DFT results

[HSE06@PBE] SiGe (P-6m2), -1% biaxial strain in the (10-10) plane: calculated bandgap = 0.77 eV; vs observed: Si0.5Ge0.5 (alloy, amorphous): optical gap = 1.43 eV (film, hydrogenated a-Si,Ge:H, about 50 at.% Ge, magnetron sputtered, Tauc plot)
[HSEsol] sodium vanadium nitride Na3V6N11 (P4bm): calculated bandgap = 1.56 eV
[r2SCAN] CuGaHfTiO6 (R3), on the lattice of CuAlHfTiO6: calculated bandgap = 1.23 eV
[HSE06@PBE] BaPbZrHfO6 (I-4): calculated bandgap = 4.71 eV
[PBE+D3(BJ)] LiAlTe2 (I-42d), on the lattice of LiGaTe2: calculated bandgap = 2.33 eV
[GW (G0W0@PBE)] scandium niobium oxide ScNbO4 (P-4m2), pressure: 9 GPa (remark: doubtful: the step to a band edge, which was taken from another method's bands, may not hold here): calculated bandgap = 2.99 eV; vs observed: ScNbO4 (P2/c): optical gap = 4.8 eV (from a fit with excitons, not a Tauc plot, at room temperature, by diffuse reflectance, on a powder)
[TPSS] VSiC2 (P3m1), lattice parameters set to WSiC2 values: calculated bandgap = 0.00 eV
[rev-vdW-DF2] manganese bismuth telluride MnBi2Te4 (R-3m), biaxial ε_∥ = -3%, (0001) plane: calculated bandgap = 0.15 eV; vs observed: unstrained MnBi2Te4 (R-3m): band gap = 0.17 eV (single crystal, 30 K, infrared interband onset)
[HSEsol] zinc tin oxide ZnSnO3 (P2/c), biaxial ε_∥ = -1%, (001) plane: calculated bandgap = 0.80 eV; vs observed: unstrained ZnSnO3 (R-3): optical gap = 3.7 eV (at an unstated temperature, by optical absorption)
[LDA] In3Al4P3As4 (R3m), +0.8% strain applied along the [0001] axis: calculated bandgap = 0.66 eV
[HSEsol] CsRbCu2Hf2N4 (I-42m), biaxial ε_∥ = +1.5%, (001) plane: calculated bandgap = 1.04 eV
[GFN1-xTB (tight binding)] open-framework Si (Si24) (Cmcm), biaxial ε_∥ = -3%, (100) plane: calculated bandgap = 0.28 eV; vs observed: unstrained Si (orthorhombic o-Si24 (CAS zeolite type), Cmcm): band gap = 1.3 eV (quasidirect, approximate)
[r2SCAN+D3(BJ)] fcc Au, -0.8% strain applied along the [001] axis: calculated bandgap = 0.00 eV; vs observed: unstrained Au (Fm-3m): band gap = 0 eV (a metal, no gap)
[PBEsol] zeta phase FeZn13: calculated bandgap = 0.00 eV
[HSE06] In4Se3S (R3m), biaxial ε_∥ = -2.4%, (0001) plane: calculated bandgap = 1.25 eV
[PBEsol] tungsten molybdenum nitride W4MoN5 (P-6m2), uniaxially strained by +1% along [0001], zero transverse strain: calculated bandgap = 0.00 eV
[BLYP] Mn-Pt-Ni compound Mn2PtNi5 (P4/mmm), -3% strain applied along the [100] axis: calculated bandgap = 0.00 eV
[GW (G0W0@PBEsol)] tungsten sulfide WS2 (P6_3/mmc), biaxial ε_∥ = +2%, (0001) plane: calculated bandgap = 1.28 eV; vs observed: unstrained WS2 (P63/mmc): band gap = 1.35 eV (indirect)
[PBEsol0] magnesium zinc oxide MgZnO2 (P-4m2), biaxial ε_∥ = -2%, (001) plane: calculated bandgap = 4.41 eV; vs observed: MgZnO2 (alloy, P63mc): band gap = 4.5 eV (film)
[HSE06@PBE] CdHg2Zn2S5 (Imm2): calculated bandgap = 1.54 eV
[PBE] B3PSb2 (P3m1), +2% biaxial strain in (0001), no Poisson relaxation: calculated bandgap = 0.58 eV
[WC] D1a MoNi4: calculated bandgap = 0.00 eV; vs observed: band gap = 0 eV (metallic, no gap)
[HSE06] barium tin titanium oxide Ba2SnTiO6 (Pmm2): calculated bandgap = 3.31 eV
[PBE+D3(BJ)] zinc-blende GaN (F-43m): calculated bandgap = 1.56 eV; vs observed: band gap = 3.23 eV (β, 300 K, direct)